Calculated properties

Within r²SCAN, rock-salt InSe (+0.75% (001) biaxial strain) (remark: doubtful: the k-mesh, or the interpolation on it, may be too coarse) is found to have a mean nearest-neighbor separation of 2.910 Å, a d$_{min}$(Se–first shell) of 2.910 Å and an ε$_{zz}$ (z normal to the (001) plane) of -0.726 %.

HgZn$_5$Se$_6$ [P3m1, no. 156] (at the lattice parameters of HgZn$_5$S$_6$) was studied in PBE0, where its calculated energy gap equals 2.42 eV.

CuAl2-type CuIn2 [I4/mcm] was studied in LDA (remark: doubtful: it includes the strain energy of another functional's geometry), where its formation energy equals -0.02 eV/atom.

Within revTPSS, MnZn$_2$CoSe$_4$ [P$\bar{4}$2m, no. 111] (remark: doubtful: it includes the strain energy of another functional's geometry) is found to have a ΔE$_{mix}$ vs. P$\bar{4}$3m MnCo$_3$Se$_4$ and P$\bar{4}$3m MnZn$_3$Se$_4$ of 20.75 meV atom⁻¹.

Within PBEsol, In2Si2O7 [C2/m] (-1.6% uniaxial strain along [010]) (remark: without LO-TO splitting) is found to have a highest-frequency Γ mode without LO–TO splitting of 1118 cm-1. In the lab, unstrained In2Si2O7 (C2/m) shows a highest zone-centre phonon of 1175 cm⁻¹ (infrared spectroscopy).

Within evGW0@r2SCAN, LiY$_2$AuO$_2$Te$_2$ [P$\bar{4}$m2, no. 115] is found to have a calculated lowest direct band-gap energy E$_{dir}$ of 2.280 eV.

Th$_4$N$_4$ClF$_3$ [Cm, no. 8] was studied in r²SCAN, where its volume per atom equals 18.3 Å^3/atom.

NbRu$_3$Si$_2$ [P4/mmm, no. 123] was studied in PBEsol, where its formation energy equals -0.58 eV/atom.

Within PBEsol, rock-salt CaO [Fm$\bar{3}$m, no. 225] (-1% (111) biaxial strain) is found to have a volume per atom of 13.4 Å^3/atom. Measurements on unstrained CaO (Fm-3m) find a volume of 13.97 Å³/atom (293 K, diffraction).

RbKPb$_2$S$_3$ [Cm, no. 8] was studied in r2SCAN+SOC, where its formation energy equals -0.87 eV/atom.

Within PET-OMat-S (machine-learned potential), Sr$_2$Pt$_2$Sn [Immm, no. 71] is found to have a formation energy of -0.85 eV/atom.

TaNi5 [F-43m] (-2.4% uniaxial strain along [111]) was studied in optB88-vdW, where its electronic density of states near the Fermi level (within about 0.2 eV) equals 0.722 states/eV per atom.

GeSi$_3$ [Cmcm, no. 63] was studied in r²SCAN, where its shear modulus (VRH average) equals 66.34 GPa, its VRH Young's modulus equals 160.1 GPa, its Poisson's ratio from the Hill-averaged bulk and shear moduli equals 0.207, its empirically estimated Vickers hardness equals 10.02 GPa and its aggregate compressional wave velocity V$_P$ equals 7.551 km/s.

Zr$_3$SSe$_5$ [P3m1, no. 156] (pressure: 4 GPa) was studied in r2SCAN+D3(BJ) (remark: without LO-TO splitting), where its highest-frequency Γ mode without LO–TO splitting equals 332 cm-1.

Within PET-MAD-S 1.6 (machine-learned potential), Cd$_4$HgSeTe$_4$ [I$\bar{4}$, no. 82] is found to have a compression modulus of 40 GPa.

Within PET-OMat-S (machine-learned potential), La$_6$P$_4$TeSe [C2/m, no. 12] is found to have a S-wave velocity of the polycrystalline material of 2.580 km/s and an elastic-constant Debye temperature T$_D$ of 278.9 K.